HSE06@PBE gives trigonal Cd2HgTe4Zn in #156 (P3m1 ordering, 40% unlike pairs) a calculated energy band gap of 0.87 eV. PBEsol gives orthorhombic Al2As2B3P3 in #44 a lowest zone-center optical phonon frequency (negative if imaginary) of 74.60 cm^-1. PBE+D3(BJ) predicts that rhombohedral InNa in #166 has a mean density of states in a window of roughly ±0.2 eV centred on EF of 0.442 states/eV per atom and an average electron speed at the Fermi level of 9.288 10⁵ m/s. PBE+D3(BJ) gives monoclinic BiSbTe3 in #12 a ΔHf of -0.12 eV per atom. PET-MAD-S 1.6 (machine-learned potential) predicts that rhombohedral CoNiSi4 in #166 (uniaxial strain ε = -0.8% along [0001]) has an energy relative to the unstrained structure of 0.692 meV per atom and a σ (uniaxial, tension positive) of -2.173 GPa. PBEsol+U predicts that Pb2ZrTiO6 in P4mm has a volume per atom of 13.6 A^3/atom. LDA gives PtInAl in F-43m (+2.4% biaxial strain in the (001) plane) a volume per atom of 19.6 A^3/atom. In experiments on Ni (Fm-3m) at ambient pressure, the saturation moment per atom is 0.604 μB (extrapolated to 0 K). r2SCAN predicts that tetragonal Ni in #139 (pressurized to 2 GPa) has a net magnetic moment μ of 0.63 Bohr magnetons per atom. HSE06 gives a sheet of GeBi2Te4 an ionization energy of 5.44 eV. r2SCAN predicts that a 2D form of CrSe2 has a vacuum work function of 6.07 eV. PET-OMAD-S (machine-learned potential) gives monoclinic Al4Ni3 in #12 (under biaxial strain of -1.2% in the (100) plane) an energy relative to the unstrained structure of 2.114 meV per atom and an average of the two in-plane principal stresses (tension taken as positive) of -1.963 GPa. rev-vdW-DF2 gives GeZnSSe in P-6m2 (at 1.5 GPa) a volume per atom of 25.1 A^3/atom. In experiments on unstrained Ga0.5In0.5P (alloy, F-43m), the band gap is 1.9 eV (298 K, direct, random alloy (disordered Ga/In)). vdW-DF predicts that trigonal GaInP2 in #156 (under biaxial strain of +3% in the (0001) plane) (remark: doubtful: the gap is so narrow that the bands may be crossed or inverted) has a calculated direct band gap of 0.125 eV. PBE gives BaAlGeH in P3m1 a ΔHf of -0.52 eV per atom. PBE predicts that tetragonal GeSc2Te4 in #119 (remark: doubtful: the gap is so narrow that the bands may be crossed or inverted) has a calculated direct band gap of 0.139 eV. LDA (VWN) predicts that zinc-blende NV has a mean density of states in a window of roughly ±0.2 eV centred on EF of 1.053 states/eV per atom, an average electron speed at the Fermi level of 2.319 10⁵ m/s and a maximum local spin moment of 0.000 Bohr magnetons. r2SCAN predicts that tetragonal AgRe2Zn in #123 has a volume per atom of 15.0 A^3/atom. MACE-MPA-0 (machine-learned potential) gives tetragonal Ca2HfO6Zr in #123 (remark: without LO-TO splitting) a highest optical phonon frequency at Γ of 828 cm^-1. PBE+U gives V2MnCoAs2 in R3m a calculated direct band gap of 0.771 eV. PBEsol gives cubic InLi2Pt in #216 a calculated energy band gap of 0.00 eV. PBEsol gives orthorhombic NiSi in #59 (under biaxial strain of -2.4% in the (100) plane) a largest Si–ligand distance in the first coordination shell of 2.384 Å and a strain perpendicular to the (100) plane of 4.709 %. PBE+D4 gives MgH4ZnO4 in P2/m (+2.4% biaxial strain in the (100) plane, other dimensions held) a calculated energy band gap of 2.78 eV. In experiments on LaGa2 (P6/mmm), the volume is 23.72 Å³/atom (293 K, diffraction). MACE-MPA-0 (machine-learned potential) gives LaGa2 in P6/mmm a volume per atom of 24.2 A^3/atom. PBE gives pyrite-type AlHO2 a hole effective mass (harmonic mean over directions) of 1.097 mₑ.